First-principles data

Calculations on Ag3AsSe4 in Pmn2_1 with HSE yield a calculated E_gap of 0.76 eV. With DFT-LDA, we obtain for the Pt5Pd (110) surface in P4/mmm (film 3.9 angstroms in thickness) a calculated E_gap of 0.00 eV. Calculations on the Fr2HCl (10-10) surface in R-3m (film 8.2 angstroms in thickness) with r²SCAN yield a calculated E_gap of 2.09 eV. With HSE, we obtain for a slab model of the (110) surface of CoPtCuAl5 (thickness ~8 Å, Ti replacing the outermost Al atoms) a calculated E_gap of 0.00 eV. Calculations on ZrPd7As2 in I4/mmm with r²SCAN yield a calculated E_gap of 0.00 eV. Calculations on K2VBr6 in C2/m with r2SCAN+D3(BJ)-ATM yield a calculated E_gap of 0.49 eV. With rev-vdW-DF2, we obtain for an ultrathin sheet of B2NAs in C2 (2 layers thick) a calculated E_gap of 1.42 eV. With rVV10, we obtain for an ultrathin sheet of ScTeSe4 in C2/m (3 layers thick) a calculated E_gap of 0.00 eV. With MS0, we obtain for a slab model of the (100) surface of SrInN (approximately 10 Å thick, indexed in the ordered unit cell, with Ag on the outermost In sites) a calculated E_gap of 0.00 eV. Calculations on the MgYScAl (110) surface in F-43m (film 7.5 angstroms in thickness) with HSE yield a calculated E_gap of 0.00 eV. Calculations on ordered Sc0.75In0.25N in Pmmn with r2SCAN+D3(BJ)-ATM+SOC yield a calculated E_gap of 0.98 eV. Calculations on the TlTaSe3 (001) surface in Pnma (film 22.1 angstroms in thickness) with GGA-PBEsol (remark: doubtful: the gap is so narrow that the bands may be crossed or inverted) yield a calculated E_gap of 0.14 eV. Calculations on the Rh2Co3Ni (11-20) surface in P3m1 (film 6.4 angstroms in thickness) with GGA-PBEsol yield a calculated E_gap of 0.00 eV. With HISS+SOC, we obtain for the LiSbF6 (10-10) surface in R-3 (film 4.5 angstroms in thickness) a calculated E_gap of 2.73 eV. Calculations on BaIn2Ga in Amm2 with HSE yield a calculated E_gap of 0.00 eV. Calculations on the Ni4Cu3 (100) surface in I4/mmm (film 6.2 angstroms in thickness) with GGA-PBEsol yield a calculated E_gap of 0.00 eV. With r²SCAN, we obtain for the CoGe2 (101) surface in I4/mcm (film 3.8 angstroms in thickness) a calculated E_gap of 0.00 eV. Experiment gives bulk CoGe2 (phase not stated) a band gap of 0 eV (metallic, no gap). With GGA-PBEsol, we obtain for PdCoNiRhO6 in R3 a calculated E_gap of 0.00 eV. With GGA-PBEsol, we obtain for a slab model of the (100) surface of Nb2Se (thickness t ≈ 14 Å) a calculated E_gap of 0.00 eV. With HISS, we obtain for the BaAu2GaAl (100) surface in P4/nmm (film 4.6 angstroms in thickness) a calculated E_gap of 0.00 eV. Calculations on the In4SbTe3 (100) surface in I4/mmm (film 9.2 angstroms in thickness) with SOGGA yield a calculated E_gap of 0.00 eV. Calculations on Cu2SiS3 in Fdd2 with HSE12s yield a calculated E_gap of 2.41 eV. In the lab, Cu2SiS3 (Cc) shows a band gap of 2.56 eV (powder). Calculations on the Ir2PtNiAl4 (110) surface in P4mm (film 4.2 angstroms in thickness) with HSE yield a calculated E_gap of 0.00 eV. With HISS, we obtain for Co6LiZnGa4 in I4/mmm a calculated E_gap of 0.00 eV. With HISS, we obtain for the ZnWO4 (010) surface in P2_1/c (film 7.0 angstroms in thickness) (remark: doubtful: the cells may differ in a second way, such as a distortion that only some of them made, so their differences needn't come from the stated change) a calculated E_gap of 4.28 eV. Calculations on NbIr5Ga4 in P4/mmm with SOGGA yield a calculated E_gap of 0.00 eV. With HSE, we obtain for WTiSiC3 in P3m1 a calculated E_gap of 0.00 eV. With mBEEF, we obtain for a sheet of SnSSe in C2/c (3 layers) a calculated E_gap of 1.52 eV. In the lab, SnSSe (alloy, P-3m1) shows a band gap of 1.59 eV (nanostructure, diffuse reflectance). With r2SCAN+D3(BJ), we obtain for the MgB2C2 (001) surface in Pnnm (film 5.5 angstroms in thickness) a calculated E_gap of 1.48 eV. With HISS, we obtain for the CaNi2Ga (10-10) surface in P6_3/mmc (film 7.1 angstroms in thickness) a calculated E_gap of 0.00 eV. With HSE, we obtain for the (101) surface of ThNCl in P4/nmm (10.5 Å film) a calculated E_gap of 3.74 eV. In experiments on bulk ThNCl (P4/nmm), the band gap is 3.79 eV (UV-vis diffuse reflectance). With HSE, we obtain for Rb2CdSnTe4 in I-42m a calculated E_gap of 1.67 eV.